Within PBEsol, triclinic GaAlZn2Ag2Te6 (P1) (6 GPa) (remark: without LO-TO splitting) is found to have an ω_max(Γ) of 362 cm-1.
tetragonal silver iron disulfide (AgFeS2) (I-4) was studied in MACE-MPA-0 (machine-learned potential) (remark: without LO-TO splitting), where its ω_max(Γ) equals 371 cm-1.
rhombohedral Zn3Mg2S3Te2 (R3m) (+2% strain along the [1-100] axis, no transverse cell relaxation) was studied in PET-OMat-S (machine-learned potential) (remark: without LO-TO splitting), where its ω_max(Γ) equals 342 cm-1.
Within PET-OMat-S (machine-learned potential), cubic PtAgAs (F-43m) (remark: without LO-TO splitting) is found to have an ω_max(Γ) of 157 cm-1.
Within PBEsol, cubic Al4As3Bi (P-43m) (keeping the Ga4As3Bi lattice) (remark: without LO-TO splitting) is found to have an ω_max(Γ) of 375 cm-1.
Within CHGNet 0.3.0 (machine-learned potential), rhombohedral CuMnF6 (R-3) (keeping the MnAgF6 lattice) (remark: without LO-TO splitting) is found to have an ω_max(Γ) of 506 cm-1.
tetragonal CaBaPF (P4/nmm) was studied in SevenNet-l3i5+D3(BJ) (machine-learned potential) (remark: without LO-TO splitting), where its ω_max(Γ) equals 303 cm-1.
cubic Mg4TeSe3 (Pm-3m) ((111) in-plane biaxial strain of +2%) was studied in PBEsol (remark: without LO-TO splitting), where its ω_max(Γ) equals 261 cm-1.
rhombohedral strontium titanium oxide (SrTiO3) (R-3) ((10-10) in-plane biaxial strain of -1.5%) was studied in PBEsol (remark: without LO-TO splitting), where its ω_max(Γ) equals 698 cm-1. In experiments on unstrained SrTiO3 (cubic perovskite, Pm-3m), the highest zone-centre phonon is 546 cm⁻¹ (earlier experimental reports).
tetragonal In4GeSb2Se (I-42m) was studied in PET-MAD-S 1.6+D3(BJ) (machine-learned potential) (remark: without LO-TO splitting), where its ω_max(Γ) equals 226 cm-1.
δ-SnAu (-0.5% strain applied along the [0001] axis) was studied in GAM (remark: without LO-TO splitting), where its ω_max(Γ) equals 126 cm-1.
SrMgSe4 (I222) was studied in PBEsol (remark: without LO-TO splitting), where its ω_max(Γ) equals 244 cm-1.
hexagonal hafnium diboride (+3% strain applied along the [11-20] axis) was studied in rev-vdW-DF2 (remark: without LO-TO splitting), where its ω_max(Γ) equals 789 cm-1.
Within r2SCAN, trigonal GaIn2Na3O6 (P-31m) (-1% strain applied along the [0001] axis) (remark: without LO-TO splitting) is found to have an ω_max(Γ) of 534 cm-1.
Within PBEsol, tetragonal barium dioxide (I4/mmm) ((110) in-plane biaxial strain of -3%) (remark: without LO-TO splitting) is found to have an ω_max(Γ) of 944 cm-1. Experimentally, unstrained BaO2 (I4/mmm) has a highest zone-centre phonon of 843 cm⁻¹ (powder, Raman).
rhombohedral Sc2SbS (R3m) was studied in PET-MAD-S 1.6 (machine-learned potential) (remark: without LO-TO splitting), where its ω_max(Γ) equals 261 cm-1.
VPt3 (Pm-3m) (-3% uniaxial strain along [001]) was studied in r2SCAN (remark: without LO-TO splitting), where its ω_max(Γ) equals 198 cm-1.
rhombohedral rubidium tantalate (RbTaO3) (R-3) (keeping the KTaO3 lattice) was studied in HSE06 (remark: without LO-TO splitting), where its ω_max(Γ) equals 820 cm-1.
orthorhombic SiGe (Fmmm) (3 GPa) was studied in LDA (remark: without LO-TO splitting), where its ω_max(Γ) equals 514 cm-1. Measurements on Si0.5Ge0.5 (diamond-type random alloy, Fd-3m) find a highest zone-centre phonon of 490 cm⁻¹ (film, 300 K, Raman scattering).
Within HSE06, SnPbGe4 (Imm2) (+6.75% shear strain between [010] and [100]) (remark: without LO-TO splitting) is found to have an ω_max(Γ) of 277 cm-1.
chalcopyrite GaAlAs2 (I-42d) was studied in PBEsol (remark: without LO-TO splitting), where its ω_max(Γ) equals 358 cm-1.
ZrNb4 (C2/m) was studied in HSE06 (remark: without LO-TO splitting), where its ω_max(Γ) equals 167 cm-1.
orthorhombic Si3GeO8 (Pmmm) was studied in PBEsol (remark: without LO-TO splitting), where its ω_max(Γ) equals 912 cm-1.
α-Bi2SeO5 (under biaxial strain of +1.6% in the (100) plane, other dimensions fixed) was studied in rVV10 (remark: without LO-TO splitting), where its ω_max(Γ) equals 739 cm-1.
Sr2Ca2Sb2S (I4/mmm) was studied in r2SCAN (remark: without LO-TO splitting), where its ω_max(Γ) equals 409 cm-1.
Within HSE06, tetragonal GaZrGe2 (I4/mmm) (remark: without LO-TO splitting) is found to have an ω_max(Γ) of 214 cm-1.
rhombohedral Ga2In5Sb3As4 (R3m) (-2.4% strain applied along the [0001] axis) was studied in r2SCAN (remark: without LO-TO splitting), where its ω_max(Γ) equals 254 cm-1.
tetragonal Ga3La2Sr (P4/mmm) was studied in PBEsol (remark: without LO-TO splitting), where its ω_max(Γ) equals 135 cm-1.
Within r2SCAN, Li2MgCdBiSb (Pmm2) (remark: without LO-TO splitting) is found to have an ω_max(Γ) of 313 cm-1.
AlB2N3 (Cm) (at 10 GPa) was studied in r²SCAN+rVV10 (remark: without LO-TO splitting), where its ω_max(Γ) equals 1358 cm-1.
Sc2GeTe (P63/mmc) (+3.6% uniaxial strain along [11-20]) was studied in PBEsol (remark: without LO-TO splitting), where its ω_max(Γ) equals 261 cm-1.
Within PET-MAD-S 1.6 (machine-learned potential), tetragonal CuZr2Mg (P4mm) (remark: without LO-TO splitting) is found to have an ω_max(Γ) of 231 cm-1.